Computed values

In the lab, ZrO2 (Pca21) shows a = 5.26, b = 5.068, c = 5.077 Å (diffraction, on the paper's own axes). Within DFT-r2SCAN, ZrO2 in Pca2_1 (polar orthorhombic structure, axes b < c < a) is found to have an a-axis lattice constant of 5.286 Å, a unit-cell edge length b of 5.073 Å and a cell length c of 5.098 Å.
Experimentally, HfC (Fm-3m) has a = 4.64 Å. HfC in Fm-3m was studied in DFT-PBEsol, where its a-axis lattice constant equals 4.613 Å.
Within DFT-HSE06, wurtzite GaN with Zn on 37.5% of the cation sites and W on 12.5% of the cation sites (stress-free, one quasi-random Ga24Zn18W6N48 cell) (remark: not checked against measurements) is found to have a unit-cell parameter a of 3.264 Å and a cell length c of 5.258 Å.